Simulation summary

cubic Si4GeC3 (P-43m) was studied in DFT-PBEsol, where its density equals 3.640 g/cm³, its mean distance to the nearest neighbour equals 1.991 Å, its lattice constant a equals 4.654 Å, its mean distance from C to its 4 nearest neighbours equals 1.961 Å and its mean distance from Ge to its 4 nearest neighbours equals 2.203 Å.
Within rSCAN, antifluorite beryllium carbide (ε_[111] = +0.8%, uniaxial) is found to have a volume of 6.7 Å³ per atom. In experiments on unstrained Be2C (Fm-3m), the volume is 6.77 Å³/atom (diffraction).
ZrCoBi (F-43m) was studied in DFT (LDA), where its volume equals 18.9 Å³ per atom.
Within optB88-vdW, cristobalite-like boron phosphate ((100)-plane biaxial strain: +1.5%) is found to have a volume of 10.7 Å³ per atom. Experiment gives unstrained BPO4 (I-4) a volume of 10.38 Å³/atom (diffraction).
cubic NbFeAs (F-43m) was studied in DFT-PBEsol, where its long-wavelength refractive index (mean over directions) equals 4.782 and its birefringence (extraordinary less ordinary index) equals 0.000.
Within DFT-PBEsol, TiSb2 (I4/mcm) (+0.5% biaxial strain in the (001) plane) (remark: doubtful) is found to have a density of states within about 0.2 eV of the Fermi level of 0.278 states/eV per atom.
ScAuGe (P63mc) (+1% biaxial strain in the (0001) plane) was studied in DFT-PBEsol, where its Drude plasma energy (mean over directions) equals 1.598 eV, its Drude plasma energy (in the basal plane) equals 1.757 eV, its Drude plasma energy (along c) equals 1.220 eV, its resistivity times mean free path, ρλ (mean over directions) equals 73.14 10⁻¹⁶ Ω m², its resistivity times mean free path, ρλ (in the basal plane) equals 70.11 10⁻¹⁶ Ω m² and its resistivity times mean free path, ρλ (along c) equals 80.06 10⁻¹⁶ Ω m².
cubic boron arsenide (F-43m) was studied in DFT-PBE, where its volume equals 14.0 Å³ per atom. In the lab, it shows a volume of 13.63 Å³/atom (diffraction).
Within PET-OMAD-S (machine-learned potential), trigonal MgCdZnS3 (P3m1) is found to have a bulk modulus of 62 GPa.
2H-SiC (P63mc) (+3% biaxial strain in the (0001) plane) was studied in GFN1-xTB (tight binding), where its energy relative to the unstrained cell equals 29.41 meV/atom and its mean in-plane stress, positive in tension equals 13.18 GPa.
Within LDA+U, LiTiO2 (P-3m1) is found to have a volume of 9.0 Å³ per atom.
Within DFT-PBEsol, C15 HfZn2 (Fd-3m) (-0.8% biaxial strain in the (001) plane) is found to have a density of states within about 0.2 eV of the Fermi level of 1.118 states/eV per atom, a Drude plasma energy (mean over directions) of 3.891 eV, a Drude plasma energy (in the basal plane) of 3.763 eV, a Drude plasma energy (along c) of 4.135 eV, a resistivity times mean free path, ρλ (mean over directions) of 9.762 10⁻¹⁶ Ω m² and a resistivity times mean free path, ρλ (in the basal plane) of 10.53 10⁻¹⁶ Ω m².
tetragonal indium (In) (I4/mmm) was studied in DFT-PBE, where its density of states within about 0.2 eV of the Fermi level equals 0.459 states/eV per atom, its mean Fermi velocity equals 14.38 10⁵ m/s, its shear modulus (Hill average) equals 3.50 GPa, its Young's modulus (Hill average) equals 10.17 GPa, its elastic constant C11 equals 41.45 GPa and its elastic constant C12 equals 30.44 GPa. Experiment gives it a shear modulus of 3.68 GPa (A6), a Young's modulus of 10.8 GPa (in tension), a C11 of 44.5 GPa (single crystal, 293 K) and a C12 of 40.06 GPa (bct, single crystal, 300 K).
Within PET-OMAD-S (machine-learned potential), rock-salt TiC (Fm-3m) (+1.6% biaxial strain in the (110) plane, other dimensions held) is found to have an energy relative to the unstrained cell of 9.430 meV/atom and a mean in-plane stress, positive in tension of 9.053 GPa.
hcp Hf (P63/mmc) (at 3 GPa) was studied in DFT-PBEsol, where its change in volume equals -2.468 %.
Within DFT (LDA), CsCl-type cesium iodide (Pm-3m) is found to have a volume of 42.9 Å³ per atom. In the lab, it shows a volume of 47.62 Å³/atom (diffraction).